Computed values

Calculations on zincblende iron mononitride (F-43m) with SevenNet-0 (machine-learned potential) yield a K_0 of 248 GPa. In the lab, FeN (P63/mmc) shows a bulk modulus of 185 GPa (single crystal, single-crystal synchrotron XRD in a diamond anvil cell).
Calculations on intermetallic Mo2Co3 (R-3m) with EAM (force field) yield a K_0 of 160 GPa.
With BLYP, we obtain for intermetallic V2WFe (Fm-3m) a K_0 of 215 GPa.
Calculations on intermetallic Ni2Pt (P-3m1) (on the lattice of Ir2Pt) with DFT (PBEsol) yield a K_0 of 95 GPa.
Calculations on intermetallic MgY3Ga2 (P4/mmm) with DFT (PBEsol) yield a K_0 of 60 GPa.
With DFT (PBEsol), we obtain for intermetallic CoCuIn (I4mm) a K_0 of 150 GPa.
Calculations on thallium scandium fluoride (TlScF6) (R-3) with DFT (PBEsol) yield a K_0 of 7 GPa.
Calculations on uranium monobismuthide (UBi) (Fm-3m) with DFT (LDA) yield a K_0 of 77 GPa.
With HSE12s, we obtain for intermetallic MnIrCoSn (F-43m) a K_0 of 145 GPa.
With MACE-MPA-0 (machine-learned potential), we obtain for intermetallic Ti3MoRh2 (P-3m1) a K_0 of 211 GPa.
With MACE-MPA-0 (machine-learned potential), we obtain for lanthanum nickel aluminum oxide (La2NiAlO6) (R-3) a K_0 of 146 GPa.
Calculations on Ga2TeSe (P63mc) with PET-OMat-S+D3(BJ) (machine-learned potential) yield a K_0 of 28 GPa.
With MACE-MPA-0 (machine-learned potential), we obtain for indium gallium aluminum phosphide (InGa2AlP4) (I-4) a K_0 of 82 GPa.
Calculations on intermetallic TiGa3 (Pm-3m) (on the lattice of TiAl3) with hybrid DFT (HSE06) yield a K_0 of 105 GPa.
With DFT (r2SCAN), we obtain for In2ScPd3 (P4/mmm) a K_0 of 128 GPa.
With PET-MAD-S 1.6 (machine-learned potential), we obtain for strontium gallium fluoride (SrGaF5) (Immm) a K_0 of 76 GPa.
With DFT (LDA), we obtain for KTlBiH (P3m1) a K_0 of 22 GPa.
Calculations on strontium platinum phosphide (SrPtP6) (C2/m) with vdW-DF yield a K_0 of 47 GPa.
With r²SCAN+D3(BJ), we obtain for oxygen (O) (C2/c) (remark: doubtful: it relaxed to a cell whose proportions differ from the given one's by over 8%) a K_0 of 6 GPa. As measured, O2 (γ, Pm-3n) has a bulk modulus of 2.24 GPa (54 K, from elastic constants).
With DFT (PBEsol), we obtain for intermetallic Nb7W (I4/mmm) a K_0 of 197 GPa.
With MACE-MPA-0 (machine-learned potential), we obtain for Sc4SbTe3 (P2/c) a K_0 of 58 GPa.
Calculations on Sc4CAs2 (I4/mmm) (on the lattice of Sc4CSb2) with DFT (r2SCAN) yield a K_0 of 47 GPa.
With PET-OMat-S (machine-learned potential), we obtain for silver mercury indium telluride (AgHgInTe3) (Cc) a K_0 of 33 GPa.
Calculations on magnesium tantalum oxide (Mg4Ta2O9) (P3) with SevenNet-l3i5 (machine-learned potential) yield a K_0 of 78 GPa.
With SevenNet-l3i5 (machine-learned potential), we obtain for zirconium chromium aluminum silicide (Zr3CrAl3Si2) (P-62m) a K_0 of 126 GPa.
Calculations on magnesium aluminum oxide (Mg3Al2O6) (R3m) with MACE-MPA-0 (machine-learned potential) yield a K_0 of 155 GPa.
With PET-OMat-S (machine-learned potential), we obtain for zirconium titanium tungsten nitride (Zr2TiWN4) (C2/m) a K_0 of 275 GPa.
Calculations on Mg2Ir3Ga (R-3m) with DFT (r2SCAN) yield a K_0 of 178 GPa.
Calculations on magnesium titanium carbide (MgTi2C) (R3m) with DFT (PBEsol) yield a K_0 of 101 GPa.
Calculations on intermetallic Nb4Pt3Rh (Pmmm) with DFT (PBEsol) yield a K_0 of 254 GPa.
With DFT (r2SCAN), we obtain for intermetallic HfCu4Cd (F-43m) a K_0 of 148 GPa.
With DFT (r2SCAN), we obtain for MgLi2PbS4 (I-42m) a K_0 of 39 GPa.